{"compound": "rhombohedral tungsten disulfide", "system": "sheet, 3 layers", "observed": "WS2 (R3m): optical gap 2.0 eV (nanostructure, 1 layer, 295 K, photoluminescence)", "method": "HSE06@PBE", "calculated band gap [eV]": 1.64}
{"compound": "Al5P3As2", "space_group": "R3m", "system": "(11-20)-oriented surface, 3.9 Å film", "method": "GGA-PBEsol", "calculated band gap [eV]": 2.04}
{"compound": "zinc germanium nitride (ZnGeN2)", "space_group": "R3m", "system": "(11-20)-oriented surface, 4.8 Å film", "observed": "bulk ZnGeN2 (orthorhombic, Pna21): band gap 3.3 eV (direct)", "method": "vdW-DF2", "calculated band gap [eV]": 0.49}
{"compound": "BiSbTe3", "space_group": "R3m", "system": "sheet, 2 layers", "method": "revPBE+D3", "calculated band gap [eV]": 0.50}
{"compound": "t-hafnium oxide", "system": "(100)-oriented surface, 5.3 Å film", "observed": "bulk HfO2 (amorphous): band gap 5.7 eV (electron energy loss spectroscopy)", "method": "HSE06@PBE", "calculated band gap [eV]": 4.26}
{"compound": "Li3Na3Sb2", "space_group": "P3m1", "system": "(11-20)-oriented surface, 10.1 Å film", "method": "HSE06@PBE", "calculated band gap [eV]": 1.26}
{"compound": "RbNaClI", "space_group": "P4mm", "system": "(110) surface, 9.7 Å film", "method": "GGA-PBEsol", "calculated band gap [eV]": 3.83}
{"compound": "ZnCdO2", "space_group": "P3m1", "system": "(11-20)-oriented surface, 6.9 Å film", "method": "GGA-PBE", "calculated band gap [eV]": 0.92}
{"compound": "AlInPAs", "space_group": "R3m", "method": "HSE06@PBE", "calculated band gap [eV]": 1.76}
{"compound": "beta-indium monoselenide", "observed": "band gap 1.27 eV (300 K, optical absorption)", "method": "HSE06@PBE", "calculated band gap [eV]": 0.98}
{"compound": "HZO (HfZrO4)", "space_group": "Pc", "system": "(010)-oriented surface, 15.1 Å film", "method": "HSE06@PBE", "calculated band gap [eV]": 5.31}
{"compound": "Zn3Li", "space_group": "P6_3/mmc", "system": "(0001)-oriented surface, 4.3 Å film", "method": "PBEsol+D3(BJ)", "calculated band gap [eV]": 0.00}
{"compound": "silica (SiO2)", "space_group": "I-4", "observed": "SiO2 (quartz, P3121): band gap 9.0 eV (approximate)", "method": "PBE+D3", "calculated band gap [eV]": 6.14}
{"compound": "MgCaSr2F8", "space_group": "I4/mmm", "method": "GGA-PBE", "calculated band gap [eV]": 6.19}
{"compound": "wurtzite ZnS", "space_group": "P63mc", "observed": "band gap 3.91 eV (2H, 2 K, gap at Gamma)", "method": "GLLB-SC", "calculated band gap [eV]": 3.85}
{"compound": "Sc3GaBAl3N8", "space_group": "Pm", "method": "WC", "calculated band gap [eV]": 2.32}